Computed values

With PBEsol, we obtain for LaZnAl2Si (space group I4mm) an average volume per atom of 18.9 Å³/atom.
With PBEsol, we obtain for Zr2MoAu (space group Fm-3m) an average volume per atom of 18.5 Å³/atom.
Calculations on CaCd4Se4Te (space group Cm) with SevenNet-l3i5 (machine-learned potential) yield an average volume per atom of 25.5 Å³/atom.
With CAM-B3LYP, we obtain for HfZr2SiO8 (space group I-42m) (pressure: 20 GPa) an average volume per atom of 9.9 Å³/atom.
With SG4, we obtain for Ti4TaV3C4 (space group R3m) an average volume per atom of 12.1 Å³/atom.
With HISS, we obtain for CrFeF6 (space group R-3) (remark: not the ground state) an average volume per atom of 13.2 Å³/atom.
With PBEsol, we obtain for Au3Sn2In (space group P-6m2) an average volume per atom of 21.8 Å³/atom.
Calculations on Al5N2As3 (space group Imm2) with PBEsol yield an average volume per atom of 16.8 Å³/atom.
Calculations on MnFe2Ge3 (space group Cmmm) with HSE06 (remark: doubtful) yield an average volume per atom of 16.2 Å³/atom.
Measurements on unstrained CuGaS2 (I-42d) find a volume of 18.72 Å³/atom (diffraction). With LDA, we obtain for chalcopyrite CuGaS2 (under uniaxial strain of -1% in the [110] direction) an average volume per atom of 17.7 Å³/atom.
With PET-OMat-S (machine-learned potential), we obtain for Ni3In (space group P63/mmc) (-1.6% uniaxial strain along [1-100]) an average volume per atom of 12.9 Å³/atom.
Calculations on HfVInC (space group P-3m1) with r2SCAN yield an average volume per atom of 15.5 Å³/atom.
Calculations on Ba2CaZn (space group Cmm2) with PET-OMAD-S (machine-learned potential) yield an average volume per atom of 39.5 Å³/atom.
With PBEsol, we obtain for orthorhombic CsSnBr3 (space group Pnma) an average volume per atom of 35.8 Å³/atom.
With r2SCAN+rVV10, we obtain for AlBN2 (space group Cm) (+0.5% biaxial strain in the (100) plane) an average volume per atom of 9.0 Å³/atom.
Calculations on CsPtH2 (space group Cmcm) with r2SCAN yield an average volume per atom of 22.2 Å³/atom.
Calculations on MgB2C2 (space group I4/mcm) with PET-OMAD-S (machine-learned potential) yield an average volume per atom of 9.0 Å³/atom.
With PET-OMAD-S+D3(BJ) (machine-learned potential), we obtain for BeHg4Se5 (space group I-4) an average volume per atom of 24.9 Å³/atom.
Experiment gives PbHfO3 (Pbam) at ambient pressure a volume of 14.12 Å³/atom (diffraction). Calculations on PbHfO3 (space group R3m) (pressure: 15 GPa) with PET-MAD-S 1.6 (machine-learned potential) yield an average volume per atom of 13.2 Å³/atom.
With LDA, we obtain for Pb2SnGeP4 (space group I-4) an average volume per atom of 24.0 Å³/atom.
Experimentally, unstrained W (Im-3m) has a volume of 15.85 Å³/atom (diffraction). Calculations on bcc W (under uniaxial strain of +2.25% in the [110] direction) with OFR2 yield an average volume per atom of 15.9 Å³/atom.
Calculations on Sn2GeSi (space group I-42d) with GAM yield an average volume per atom of 29.7 Å³/atom.
Calculations on VCr2Rh9 (space group P-3m1) with r2SCAN yield an average volume per atom of 13.5 Å³/atom.
Calculations on Mg2LiAg (space group Fm-3m) with r2SCAN yield an average volume per atom of 18.3 Å³/atom.
Calculations on YGaO2Se (space group P4mm) with r2SCAN yield an average volume per atom of 16.3 Å³/atom.
With LDA, we obtain for Pb7C3 (space group Imm2) an average volume per atom of 23.7 Å³/atom.
Calculations on Ni3Ag2Bi (space group P-6m2) with r2SCAN yield an average volume per atom of 16.8 Å³/atom.
With PET-MAD-S 1.6 (machine-learned potential), we obtain for RbAsCl2F2 (space group C2) an average volume per atom of 29.3 Å³/atom.
Calculations on YZn2Ge (space group P4/mmm) (+1.6% biaxial strain in the (001) plane) with PBEsol yield an average volume per atom of 18.5 Å³/atom.
Calculations on Ti3Fe2Zn (space group P4/mmm) (at 2.5 GPa) with r2SCAN+rVV10 yield an average volume per atom of 13.2 Å³/atom.
With WC, we obtain for Al6P5As (space group P-4m2) (under uniaxial strain of +1.6% in the [001] direction) an average volume per atom of 21.0 Å³/atom.
With rVV10, we obtain for HgAlSI (space group P3m1) an average volume per atom of 29.8 Å³/atom.